C5H8N6OS2 (P-1): calculated and measured properties

Volume. Calculations give 10.61 Å³/atom with r2SCAN+rVV10. Measurements give 11.32 Å³/atom (293 K, diffraction).